Computed values

## trigonal Ba1 Mn1 O6 Pt1 (#149)
TASK results
highest spin magnetic moment among all atomic sites: 2.872 Bohr magnetons

## tetragonal Ir5 Sc4 Y1 (#123), hafnium replacing scandium (8-fold site), 1 in 16
PBEsol results
calculated E_gap (HOMO-LUMO): 0.000 eV

## In4HgTe3 (P2/c), (010) surface, 8.7 Å film
PBEsol results
surface energy γ: 0.35 J/m^2

## hexagonal Ge1 Ni1 Zr1 (#186), (10-10) slab, 10.6 Å film
HSE06 results
remark: doubtful: it includes the strain energy of another functional's geometry
surface energy γ: 2.38 J/m^2

## HfTa2NbN4 (P3m1), (11-20) surface, 4.5 Å film
PBEsol results
surface energy γ: 2.74 J/m^2

## Cd2Zn3O5 (Imm2)
HSE06 results
calculated largest spacing between adjacent energy levels near the Fermi level: 1.630 eV
calculated E_gap (HOMO-LUMO): 1.630 eV
lab value: Cd0.4Zn0.6O (alloy, wurtzite, P63mc): optical gap = 2.95 eV (direct, electrodeposited polycrystalline film, optical transmission)

## tetragonal Ba2 O4 Ta1 (#139)
BEEF-vdW results
DOS near EF (about ±0.4 eV): 0.346 states/eV per atom

## triclinic Ca9 In4 N1 (#2), neutral vacancy on the indium sublattice, 28-atom cell
HSEsol results
DOS near EF (about ±0.4 eV): 0.542 states/eV per atom

## layered perovskite K2SrTa2O7, phosphorus replacing oxygen (site 1 of 3), 1 in 14
r2SCAN results
a: 3.980 angstrom
lattice parameter c: 23.03 angstrom
average distance from the dopant site to its 2 nearest neighbors: 2.520 angstrom
volumetric strain based on volume per atom: 5.391 %

## monoclinic Mo2 S5 Se1 Ti1 (#8), two-dimensional crystal, 2 layers
HISS results
calculated Eg^dir: 0.704 eV

## trigonal ordered PtS0.6Se1.2Te0.2 (#156), neutral interstitial lithium, 45-atom cell, from the pure elements
r2SCAN results
remark: doubtful: it includes the strain energy of another functional's geometry
formation enthalpy: -1.26 eV

## TaNbCo (Fmmm), (110) surface, 8.5 Å film
HSE06 results
DOS near EF (about ±0.2 eV): 0.688 states/eV per atom

## tetragonal Mg2 O4 Si1 (#122), neutral interstitial silicon, 56-atom cell
DD-RSH-CAM results
calculated largest spacing between adjacent energy levels near the Fermi level: 5.180 eV
calculated E_gap (HOMO-LUMO): 5.180 eV
lab value: undoped Mg2 O4 Si1 (forsterite, Pnma): band gap = 8.7 eV (300 K, normal-incidence specular reflectance)

## Ta3VPt4 (Fmm2)
PBEsol results
volume: 15.5 Å^3/atom

## hexagonal Ce1 P1 Pd1 (#194), (11-20) slab, 6.2 Å film
PBEsol results
mean distance to the closest neighbouring atom: 2.565 angstrom
extent of the slab's atomic coordinates along the surface normal: 4.350 angstrom
minimum distance between any two atoms: 2.374 angstrom

## orthorhombic Hg1 S1 (#59), (100) slab, 8.4 Å film
HSE06 results
calculated bandgap energy: 1.65 eV
lab value: bulk Hg1 S1 (P3221): band gap = 2.0 eV

## Ti8Zn (I4/mmm), (001) surface, 3.9 Å film
BEEF-vdW results
work function φ: 3.82 eV

## hexagonal YInO3 (#185), carbon replacing oxygen (site 3 of 4), 1 in 18
rMS-RPBEl results
net magnetic moment of the simulation cell (spin only): 2.001 Bohr magnetons
highest spin magnetic moment among all atomic sites: 0.766 Bohr magnetons

## IrCo4Pt (P-3m1), (11-20) surface, 7.8 Å film
PBEsol results
work function φ: 4.77 eV

## orthorhombic Ca2 Ga1 Rh4 Sn3 (#21), lead replacing tin (4-fold site), 1 in 9
PET-OMAD-S (machine-learned potential) results
substitution energy: 1.06 eV

## monoclinic Au1 Cs1 S1 Se2 (#15)
PET-OMat-S (machine-learned potential) results
remark: without LO-TO splitting
highest optical phonon frequency at Γ: 329 1/cm

## SrZnO2 (P3121)
r2SCAN+D3(BJ)-ATM results
calculated largest spacing between adjacent energy levels near the Fermi level: 2.777 eV
calculated E_gap (HOMO-LUMO): 2.777 eV
lab value: SrZnO2 (Pnma): band gap = 3.95 eV (nanostructure, optical absorption edge)

## Ga4NAs2Sb (I-42m), (100) surface, 5.5 Å film
HSE06 results
work function φ: 4.76 eV

## tetragonal Co3 Mn4 Ni1 (#123), (110) slab, 6.0 Å film
r2SCAN+rVV10 results
DOS near EF (about ±0.2 eV): 0.484 states/eV per atom
spin polarization P close to the Fermi level: -9.26 %
highest spin magnetic moment among all atomic sites: 3.848 Bohr magnetons